Task: estimate the LDA result for Mn3AgAl4 (space group Pmmm).
Answer: magnetization M 0.59 Bohr magnetons per atom

Task: estimate the SCAN result for Mn4CdGaC2 (space group #187).
Answer: magnetization M 1.27 Bohr magnetons per atom

Q: What does PBEsol give for Fe2PtNi4 (space group #44)?
A: The ΔEf is -0.06 eV/atom.

Task: estimate the r²SCAN result for aluminium monoxide (space group #44) (-3% biaxial strain in the (010) plane, other dimensions held).
Answer: electron band mass 0.64 m0

Q: What does LDA give for TiWInC (space group P63mc)?
A: The average volume per atom is 13.9 Å³/atom.

Q: What does SevenNet-l3i5+D3(BJ) (machine-learned potential) give for weberite Na2NiCrF7 (-1% biaxial strain in the (001) plane)?
A: The average volume per atom is 12.5 Å³/atom.
Measurements on unstrained Na2NiCrF7 (Imma) find a volume of 12.37 Å³/atom (diffraction).

Task: estimate the EAM (force field) result for Zr2Co2Ni (space group #71).
Answer: GH 39.26 GPa, E_Hill 108.0 GPa, isotropic Poisson ratio (VRH) 0.376, polycrystalline longitudinal sound velocity 4.997 km s⁻¹, speed of sound (shear waves, polycrystal) 2.228 km s⁻¹ and ΘD (elastic) 303.0 K

Q: What does HSE06 give for germanium diselenide (space group #122)?
A: The calculated direct gap Eg,dir is 2.805 eV.
Measurements on GeSe2 (P21/c) find a band gap of 2.5 eV (crystalline).

Q: What does PBEsol give for Cs2Ca2PAs (space group #99)?
A: The calculated direct gap Eg,dir is 1.748 eV.

Q: What does optB88-vdW give for LiTaSe2 (space group #194) (on the lattice of LiTaS2)?
A: The lowest optical phonon frequency at Γ (imaginary shown as negative) is 58.36 cm^-1.

Task: estimate the HSE06 result for strontium peroxide (space group #15).
Answer: lattice constant a 7.156 Å, lattice parameter b 3.876 Å, length of lattice vector c 7.440 Å, calculated density 4.345 g/cm^3, nearest-neighbor distance averaged over all atoms 1.835 Å and lattice parameter β (conventional cell) 117.6 degrees
In the lab, SrO2 (I4/mmm) shows a density of 4.78 g/cm³.

Task: estimate the SevenNet-l3i5 (machine-learned potential) result for GdCoGe3 (space group I4mm).
Answer: ΔEf -0.56 eV/atom